DFT results

We ran HSE06 hybrid DFT on a neutral thallium vacancy (V_{Tl}) (3-fold site) in CuTl₂AsO₄ in P2₁, no. 4 (32-atom supercell) and found that its theoretical widest gap near the Fermi level is 2.165 eV, its theoretical gap between filled and empty levels is 0.609 eV, its net spin moment of the cell is 1 μB and its largest spin moment on one atom is 0.411 μB.
When RbSiH₃ in P2₁/m, no. 11 is calculated with HISS, the theoretical widest gap near the Fermi level is 3.072 eV and the theoretical gap between filled and empty levels is 3.072 eV.
We ran HSE06 hybrid DFT on a molybdenum atom occupying a tin lattice site (Mo_{Sn}) in ilmenite-type SnCaO₃ (site fraction 1/6) and found that its theoretical widest gap near the Fermi level is 2.055 eV, its net spin moment of the cell is 2 μB and its largest spin moment on one atom is 1.684 μB. Experimentally, undoped SnCaO3 (R-3) has a band gap of 4.4 eV (powder, optical absorption).
We ran r2SCAN meta-GGA on indium gallium telluride (InGaTe₃) in P2₁/c, no. 14 and found that its theoretical widest gap near the Fermi level is 0.928 eV and its theoretical gap between filled and empty levels is 0.928 eV.
When 8H-ZnS in P6₃mc, no. 186 is calculated with HISS, the theoretical widest gap near the Fermi level is 3.948 eV and the theoretical gap between filled and empty levels is 3.948 eV. Measurements on it find a band gap of 3.83 eV (8H).
We ran DD-RSH-CAM on zinc selenide (ZnSe) in Cm, no. 8 and found that its theoretical widest gap near the Fermi level is 2.884 eV and its theoretical gap between filled and empty levels is 2.884 eV. Experimentally, ZnSe (phase not stated) has a band gap of 2.7 eV (300 K, direct; zincblende and wurtzite not distinguished).
When a silicon atom occupying a phosphorus lattice site (Si_{P}) in chalcopyrite SnZnP₂ (site fraction 1/16) is calculated with HSE06 hybrid DFT (remark: doubtful: the moment doesn't fit the electron count, so bands are partly filled on this k-mesh), the theoretical widest gap near the Fermi level is 1.028 eV, the theoretical gap between filled and empty levels is 0.000 eV, the net spin moment of the cell is 0.750 μB and the largest spin moment on one atom is 0.130 μB. In the lab, undoped SnZnP2 (chalcopyrite, I-42d) shows a band gap of 1.66 eV (at Γ).
When a neutral oxygen vacancy (V_{O}) (next to 6 Mg) in magnesium zinc oxide (Mg₂ZnO₃) in P3̄m1, no. 164 (24-atom supercell) is calculated with r2SCAN meta-GGA, the theoretical widest gap near the Fermi level is 1.537 eV and the theoretical gap between filled and empty levels is 1.537 eV.
We ran r2SCAN+rVV10 on a neutral B vacancy in B2AsP in P-4m2 (32-atom cell) and found that its theoretical widest gap near the Fermi level is 0.625 eV and its theoretical gap between filled and empty levels is 0.000 eV.
When Ba3ZnN2O in P4/mmm is calculated with HSE06 hybrid DFT, the theoretical widest gap near the Fermi level is 1.310 eV and the theoretical gap between filled and empty levels is 1.310 eV.
When Zn substituting for Bi in tetragonal scheelite BiVO4 in I41/a (25% Zn) is calculated with optB88-vdW, the theoretical widest gap near the Fermi level is 1.969 eV and the theoretical gap between filled and empty levels is 0.000 eV.
When Ge substituting for Te (site 1 of 5) in Ga7Te10 in R32 (1 in 20) is calculated with DFT (PBEsol), the theoretical widest gap near the Fermi level is 0.584 eV and the theoretical gap between filled and empty levels is 0.195 eV.
When magnesium gallium tin oxide (MgGa₂SnO₆) in P3̄m1, no. 164 is calculated with HSE06 hybrid DFT, the theoretical widest gap near the Fermi level is 1.979 eV and the theoretical gap between filled and empty levels is 1.979 eV.
When lithium silver indium chloride (Li₂AgInCl₆) in R3, no. 146 is calculated with HSE06 hybrid DFT, the theoretical widest gap near the Fermi level is 3.852 eV and the theoretical gap between filled and empty levels is 3.852 eV.
We ran DSH on Br substituting for I (next to 3 Mg) in Mg2VI6 in P-1 (1 in 24) and found that its theoretical widest gap near the Fermi level is 4.957 eV, its theoretical gap between filled and empty levels is 4.957 eV, its net spin moment of the cell is 12 μB and its largest spin moment on one atom is 2.731 μB.
We ran HSE06 hybrid DFT on a neutral gallium vacancy (V_{Ga}) in gallium aluminum phosphide (GaAl₅P₆) in R3, no. 146 (48-atom supercell) and found that its theoretical widest gap near the Fermi level is 1.516 eV, its theoretical gap between filled and empty levels is 0.834 eV, its net spin moment of the cell is 3 μB and its largest spin moment on one atom is 0.387 μB.
We ran r2SCAN+D3(BJ)-ATM on BaAu2O2 in I41/amd and found that its theoretical widest gap near the Fermi level is 1.941 eV and its theoretical gap between filled and empty levels is 1.941 eV.
We ran r2SCAN meta-GGA on MgHgZnTe3 in Cm and found that its theoretical widest gap near the Fermi level is 1.251 eV and its theoretical gap between filled and empty levels is 1.251 eV.
When a germanium atom occupying a manganese lattice site (Ge_{Mn}) in quadruple perovskite Al₄Mn₃YO₁₂ (site fraction 1/6) is calculated with r2SCAN meta-GGA (remark: not the ground state), the theoretical widest gap near the Fermi level is 1.459 eV and the theoretical gap between filled and empty levels is 0.122 eV.
We ran DFT (PBEsol) on a neutral oxygen vacancy (V_{O}) (site 6 of 7) in Cu₃K₂Ge₅O₁₄ in P1̄, no. 2 (48-atom supercell) (remark: doubtful) and found that its theoretical widest gap near the Fermi level is 0.485 eV.
We ran DFT (PBEsol) on a bismuth atom occupying a tungsten lattice site (Bi_{W}) (next to 5 S and 1 Te) in a sheet of ordered WS₁.₅Te₀.₅ (site fraction 1/12) (remark: doubtful: the moment doesn't fit the electron count, so bands are partly filled on this k-mesh) and found that its theoretical widest gap near the Fermi level is 0.308 eV and its theoretical gap between filled and empty levels is 0.000 eV.
When S substituting for Cl (1-fold site) in Rb2PdHg2Cl8 in C2/m (1 in 16) is calculated with HSE06 hybrid DFT, the theoretical widest gap near the Fermi level is 1.991 eV, the theoretical gap between filled and empty levels is 1.991 eV, the net spin moment of the cell is 1 μB and the largest spin moment on one atom is 0.401 μB.
When a neutral native tin interstitial (Snᵢ) in zinc tin oxide (ZnSnO₃) in R32, no. 155 (40-atom supercell) is calculated with DFT (PBEsol), the theoretical widest gap near the Fermi level is 0.522 eV and the theoretical gap between filled and empty levels is 0.000 eV. In the lab, ZnSnO3 (phase not stated) shows a band gap of 3.5 eV (1e+20 carriers per cm³).
When a substitutional Rb impurity at the K site in KBaCoH6 in #216 (1 in 8) is calculated with HSE06 hybrid DFT, the theoretical widest gap near the Fermi level is 4.279 eV and the theoretical gap between filled and empty levels is 4.279 eV.